[PBEsol] triclinic Ca₂Zn₃CdSe₄Te₂ (P1): formation enthalpy = -0.9 eV/atom
[r2SCAN] gallium mononitride, +1% biaxial strain parallel to (112̄0): minimum optical phonon frequency ω_min at the Γ point (imaginary modes negative) = 142.0 1/cm, mean high-frequency relative permittivity = 5.500, mean κ_lat (T = 300 K) = 205.5 W/m·K, κ_L (⊥ c, 300 K) = 208.0 W/m·K, lattice thermal conductivity in the c direction at room temperature = 200.6 W/m·K, average lattice thermal conductivity of the isotopically pure crystal at room temperature = 280.5 W/m·K; vs lab value: GaN (P63mc): thermal conductivity = 2 W/(cm K) (single crystal, 1e+18 carriers per cm³, in the basal plane, 298 K, n-type, laser flash), thermal conductivity = 2 W/(cm K), or 200 W/(m K) (single crystal, 1e+18 carriers per cm³, along c, 298 K, n-type, laser flash); unstrained GaN (P63mc): electronic permittivity = 5.2, thermal conductivity = 1.95 W/(cm K)
[r2SCAN] rhombohedral Al₅P₂As₂Bi (R3m): ρ = 3.927 g/cm³, average nearest-neighbor distance = 2.438 Å, unit cell dimension a = 4.042 Å, length of lattice vector c = 49.83 Å, Bi-site bond length averaged over the 4 nearest neighbours = 2.642 Å
[PBEsol] tetragonal Cu₅NiCo₂ (I4/mmm): magnetic moment per atom = 0.4 Bohr magnetons per atom
[PBEsol+SOC] hexagonal CrSnO₂ (P6₃/mmc): largest single-site spin moment (m_max) = 2.834 Bohr magnetons, magnitude of the largest atomic orbital magnetic moment = 0.036 Bohr magnetons
[WC] SrZn2Al2 (I4/mmm): average DOS within approximately ±0.2 eV of the Fermi level = 0.363 states/eV per atom
[HISS+SOC] CaHfO3 (Cmcm): theoretical band-gap energy = 5.6 eV
[HSE06+D3(BJ)] trigonal Zr₃S₂Se₄ (P3̄m1): average volume per atom = 23 Å^3/atom
[HSE06+D3(BJ)] monoclinic zirconium trisulphide (P2₁/m), uniaxial strain ∥ [010]: +3%: minimum optical phonon frequency ω_min at the Γ point (imaginary modes negative) = 85.37 1/cm
[PBEsol] orthorhombic HfPd₅ (Cmmm): average DOS within approximately ±0.2 eV of the Fermi level = 0.445 states/eV per atom
[vdW-DF-cx] monoclinic Hf₂AlSiGe (Cm) (remark: doubtful: it includes the strain energy of another functional's geometry): energy relative to the composition-weighted average of Hf₂AlSi₂ and Hf₂AlGe₂ in their Immm forms = 4.296 meV/atom
[LDA] tetragonal Ti₄WIr₃ (I4/mmm): theoretical band-gap energy = 0.0 eV
[r2SCAN] rhombohedral Ag₂CdGeCl₆ (R3), fixed Ag₂PbGeCl₆ cell (remark: without LO-TO splitting): ω_max(Γ) = 245 1/cm
[PBEsol] A15 V₃Au (Pm3̄n), -0.8% biaxial strain parallel to (110): minimum optical phonon frequency ω_min at the Γ point (imaginary modes negative) = 84.73 1/cm
[r2SCAN+D3(BJ)] monoclinic YVOSe₂ (C2/m), under an applied pressure of 10 GPa: magnetic moment per atom = 0.4 Bohr magnetons per atom
[r2SCAN] BeCd2ZnSe4 (R3m) (remark: without LO-TO splitting): ω_max(Γ) = 527 1/cm
[r2SCAN+D3(BJ)-ATM] monoclinic Bi₂LuO₄F (C2/m): minimum optical phonon frequency ω_min at the Γ point (imaginary modes negative) = 60.88 1/cm, mean high-frequency relative permittivity = 5.236, static refractive index n(0) averaged over directions = 2.288
[LDA] monoclinic Pb₃Si₅ (Cm): average volume per atom = 25 Å^3/atom
[HSE06] hexagonal dinickel silicide (P6̄2m): theoretical band-gap energy = 0.0 eV; vs lab value: Ni2Si (Pnma): band gap = 0 eV (metallic, no gap)
[r2SCAN] trigonal PdNi₂InSb (P3m1), under an applied pressure of 2.5 GPa: theoretical band-gap energy = 0.0 eV
[r2SCAN] orthorhombic Sr₂Ru₄Ge₂AsP (Amm2), +1% biaxial strain parallel to (100): unit cell dimension a = 5.937 Å, b = 6.017 Å, length of lattice vector c = 10.73 Å, ρ = 7.195 g/cm³, average nearest-neighbor distance = 2.544 Å, minimum first-shell distance around Ge = 2.429 Å
[HSE06] orthorhombic NaAgTe (Cmme): theoretical band-gap energy = 2.6 eV
[SevenNet-l3i5 (machine-learned potential)] monoclinic Lu₂ScS₄ (Cm): compression modulus = 60 GPa
[PET-OMat-S (machine-learned potential)] tiemannite (mercury(II) selenide), +2% biaxial strain parallel to (110) (remark: without LO-TO splitting): ω_max(Γ) = 109 1/cm; vs lab value: unstrained HgSe (F-43m): highest zone-centre phonon = 133 cm⁻¹ (90 K, Raman scattering)